Computed values

Compound, Symmetry, System, Theory, Ionization potential (IP) [eV], experiment
molybdomenite (PbSeO₃), -, "atomically thin sheet, 2 layers", PBE+rVV10L, 5.88, -
B6PN5, -, sheet, r2SCANh, 5.78, -
monoclinic InSe, C2/m, "sheet, 2 layers", PBE+D3(BJ), 5.45, -
tetragonal Pb₄SnS₄Se (100), I4mm, 6.4 Å film, GGA-PBE, 4.44, -
trigonal Ga₂AlBAs₄ (11-20), P3m1, 7.7 Å film, r²SCAN, 5.36, -
rhombohedral Al₂NP (11-20), R3m, 10.3 Å film, GGA-PBEsol, 4.89, -
GaSb, -, "(10-10) film, about 8 Å thick, with P for the outermost Sb", GGA-PBE, 5.30, -
β-GaS, -, "atomically thin sheet, 2 layers", vdW-DF2, 6.25, GaS (P63/mmc): ionisation energy = 6.5 eV (ultraviolet photoemission in ultrahigh vacuum)
monoclinic Bi₂Sb₄Te₉, Cm, "atomically thin sheet, 1 layer", r2SCAN+D3(BJ), 5.23, -
KInS2, R-3m, "(11-20) surface, 3.9 Å film", GGA-PBEsol, 5.37, -
trigonal Ga₂InAsSb₂ (11-20), P3m1, 4.3 Å film, GGA-PBEsol, 4.97, -
monoclinic MgV₂O₆ (010), C2/m, 3.5 Å film, LAK, 7.77, -